Calculated properties

At the PBEsol level, Al2AsSb (P3m1) shows a V/N of 26 A^3/atom.

At the PBE level, a two-dimensional (2D) nanosheet of Sc3SbAs2Se3Te6 shows a formation energy of -0.7 eV per atom.

At the r²SCAN level, a neutral lutetium self-interstitial in LuTe2 (P4/nmm) (24-atom cell, Te-rich) (remark: doubtful: it includes the strain energy of another functional's geometry) shows an E_form of 6.3 eV.

At the HSE06@PBE level, a neutral Se vacancy (site 1 of 3) in W2SSe3 (P-6m2) (36-atom cell) shows a calculated largest energy gap near the Fermi level of 0.964 eV and a calculated E_gap (HOMO-LUMO) of 0.964 eV.

According to PBEsol, a slab model of the (311) surface of palladium (about 10 Å thick, with Cu for the outermost Pd) has a work function of 4.9 eV.

According to PBEsol, HfSn2GeO8 (P2/m) has a formation energy of -2.2 eV per atom.

At the PBE level, substitutional vanadium on the zirconium site in ZrTaN2 (P-6m2) (1 in 9) (remark: doubtful: it includes the strain energy of another functional's geometry) shows a substitution energy of 1.3 eV.

At the PBE level, substitutional chlorine on the sulfur site (site 4 of 4) in CdZn2S3 (R3) (1 in 12) shows an a of 6.950 angstrom, a c of 19.66 angstrom, a mean dopant-site bond length (CN = 4) of 2.678 angstrom and a lattice volume change on a per-atom basis of 3.397 %.

Experiment gives SnO2 (tetragonal, P42/mnm) a formation enthalpy of -581 kJ/mol (293 K). According to MACE-MPA-0 (machine-learned potential), SnO2 (P6422) has a formation energy of -1.4 eV per atom.

In experiments on SiC (hexagonal, P63mc), the mean surface energy is 3 J/m². At the MEAM (force field) level, the (11-20) surface plane of carborundum (R-3m) (9.2 Å film) shows a specific surface energy of 3.4 J/m2.

At the PBEsol level, ordered Ge0.5Si0.5C (R3m) shows an a of 3.155 angstrom, a c of 15.46 angstrom, a ρ of 4.662 g/cm^3, a mean nearest-neighbour distance of 1.905 angstrom and a minimum interatomic distance excluding H atoms of 1.877 angstrom.

At the MACE-MPA-0 (machine-learned potential) level, Pb3SnTeS3 (P4/mmm) (remark: doubtful: the cell and its end members may not have kept one structure) shows a mixing enthalpy with respect to P4/mmm Pb3SnS4 and P4/mmm Pb3SnTe4 of 27.22 meV per atom.

At the HSE06@PBE level, orthorhombic caesium lead bromide shows a calculated band gap of 3.6 eV.

At the PBE level, ordered In0.8Al0.2As (Cm) shows an a of 7.444 angstrom, a b-axis lattice constant of 4.330 angstrom, a c of 17.79 angstrom, a ρ of 5.032 g/cm^3, a mean nearest-neighbour distance of 2.616 angstrom and an In–neighbour distance averaged over the 4 closest atoms of 2.664 angstrom.

At the PBE level, a (110) film of CoAl (about 8 Å thick, with Ga for the outermost Al) shows a work function of 4.6 eV.

At the PBE+D3(BJ) level, a sheet of MoWS4 (Cm) (3 layers) shows a mean nearest-neighbour distance of 2.403 angstrom, a vertical distance between the top and bottom atoms of 15.22 angstrom and an average interlayer spacing of 6.038 angstrom.

At the PBEsol level, substitutional phosphorus on the sulfur site in sulvanite-type copper tantalum sulfide (P-43m) (1 in 16) shows an a of 5.452 angstrom, a mean dopant-site bond length (CN = 4) of 2.327 angstrom and a lattice volume change on a per-atom basis of 0.257 %.

At the r²SCAN level, Sc2Al (P63/mmc) shows a density of states within about 0.2 eV of the Fermi energy of 1.124 states/eV per atom.

At the PBE level, the (11-20) surface plane of SnPbSTe (R3m) (6.6 Å film) shows an ionisation energy of 4.4 eV.

According to PBE, Na2Bi2S3Te (Cm) has a lowest optical phonon frequency at Γ (imaginary shown as negative) of 36.98 cm-1.

At the LDA level, the (100) surface plane of MnP-type nickel monogermanide (10.7 Å film) shows a density of states within about 0.2 eV of the Fermi energy of 0.443 states/eV per atom.

According to PBE, ordered In0.5Al0.5Sb (P-4m2) has a V/N of 33 A^3/atom.

As measured, GaTe (P63/mmc) has a smallest direct gap of 1.45 eV (film, optical transmission). At the PBE+D3(BJ) level, a sheet of ε-GaTe (P-6m2) (2 layers) shows a calculated minimum direct energy gap of 1.255 eV.

According to PBEsol, N substituting for O (site 3 of 4) in ScInSi2O7 (C2) (14.3% N) has a net magnetic moment of the simulation cell (spin only) of 1 Bohr magnetons and a largest local spin magnetic moment μ_spin of 0.499 Bohr magnetons.